ZrGe2O6, film, in (10-11) orientation,, about 12 Å thick (on the ordered crystal's own axes), with Se for the outermost O / HSEsol+SOC / theoretical lowest direct bandgap: 3.492 eV
In3Ga2As2Sb3 in I-4m2, (100) surface, 8.7 Å film / HISS / theoretical lowest direct bandgap: 1.095 eV
Mg2CdSe3 in Cc, (010)-oriented surface, 19.0 Å film / HSE06 hybrid DFT / theoretical lowest direct bandgap: 2.988 eV
KAuTe2 in P4/mbm, (100)-oriented surface, 12.1 Å film / revTPSS / theoretical lowest direct bandgap: 1.120 eV
YWN3 in Ama2, (100) surface, 5.6 Å film / HSEsol / theoretical lowest direct bandgap: 2.628 eV
copper antimony disulfide (CuSbS2) in C2/c, (001)-oriented surface, 5.3 Å film / MS-B86bl / theoretical lowest direct bandgap: 0.338 eV; vs observed: bulk CuSbS2 (orthorhombic chalcostibite, Pnma): smallest direct gap 1.41 eV (powder, UV-VIS-NIR diffuse reflectance)
Ge3O4 in Pbam, (010) surface, 8.4 Å film / HSE06 hybrid DFT / theoretical lowest direct bandgap: 2.820 eV
strontium selenite (SrSeO3) in Pnma, (100)-oriented surface, 18.7 Å film / r2SCAN meta-GGA / theoretical lowest direct bandgap: 4.381 eV
GaAl2As3 in Pmn21, (100)-oriented surface, 10.0 Å film / optB86b-vdW / theoretical lowest direct bandgap: 1.196 eV
Mg3SSe2 in Immm, (100)-oriented surface, 9.5 Å film / HISS / theoretical lowest direct bandgap: 2.329 eV
YbTaO4 in P2/c, (010) surface, 5.3 Å film / HSE06 hybrid DFT (remark: 4f levels left out) / theoretical lowest direct bandgap: 6.361 eV
HgZnS2, film, in (100) orientation,, about 10 Å thick (on the ordered crystal's own axes) / HISS+SOC / theoretical lowest direct bandgap: 2.697 eV
LiLuSTe in P3m1 / DFT (PBEsol) / theoretical lowest direct bandgap: 2.532 eV
silver astatide (AgAt) in F-43m, (110)-oriented surface, 7.0 Å film / r2SCAN meta-GGA / theoretical lowest direct bandgap: 1.838 eV
HfZr2TiS8 in Pm / DFT-LDA / theoretical lowest direct bandgap: 0.617 eV
Li2Cu2TiS4 in I-42m, (001)-oriented surface, 16.8 Å film / DFT-LDA / theoretical lowest direct bandgap: 1.831 eV
CdZn4Se3Te2 in Imm2, (010)-oriented surface, 8.4 Å film / N12-SX / theoretical lowest direct bandgap: 2.170 eV
InAl4N5 in I-4, (100) surface, 10.6 Å film / HISS / theoretical lowest direct bandgap: 2.736 eV; vs observed: Al0.8In0.2N (alloy, P63mc): band gap 4.44 eV (film, in the basal plane, 300 K, spectroscopic ellipsometry)
GeS2 in Fdd2, (100) surface, 11.9 Å film / N12-SX (remark: doubtful: the cells may differ in a second way, such as a distortion that only some of them made, so their differences needn't come from the stated change) / theoretical lowest direct bandgap: 2.866 eV
HfNAt in Pmmn, free-standing 2D crystal, 2 layers / r2SCAN+rVV10 / theoretical lowest direct bandgap: 1.500 eV
SnGe in P63mc, (10-10) surface, 7.5 Å film, hydrogen-capped / DFT (PBEsol) / theoretical lowest direct bandgap: 0.723 eV
Si4CGe3 in I-42m, (100) surface, 7.9 Å film / HSE06 hybrid DFT / theoretical lowest direct bandgap: 0.399 eV
CsIF in I4/mmm, (110)-oriented surface, 12.3 Å film / HSE12 / theoretical lowest direct bandgap: 3.661 eV
scandium(III) sulfide (Sc2S3) in R-3c, (10-10)-oriented surface, 7.4 Å film / vdW-DF-cx / theoretical lowest direct bandgap: 1.832 eV; vs observed: bulk Sc2S3 (Fddd): band gap 2.8 eV
RbKAu2 in Amm2 / r2SCAN meta-GGA / theoretical lowest direct bandgap: 0.337 eV
delafossite YCuO2 in R-3m / HSE06 hybrid DFT / theoretical lowest direct bandgap: 4.032 eV
MgGaNO in Pca21, (100)-oriented surface, 5.6 Å film / HSE06 hybrid DFT / theoretical lowest direct bandgap: 3.019 eV
Y2OS2 in P21/c, (001) surface, 13.4 Å film / HSE06 hybrid DFT / theoretical lowest direct bandgap: 3.641 eV
BaPdO3 in C2/m / HISS+SOC / theoretical lowest direct bandgap: 4.300 eV
NaBa2O6I in Fm-3m, (110) surface, 11.7 Å film / HSE06 hybrid DFT / theoretical lowest direct bandgap: 4.084 eV
germanium dioxide (GeO2), film, in (001) orientation,, about 10 Å thick / HSEsol / theoretical lowest direct bandgap: 3.740 eV
Pt4S3Se3Te2 in Cm, free-standing 2D crystal, 2 layers / HISS+SOC / theoretical lowest direct bandgap: 0.699 eV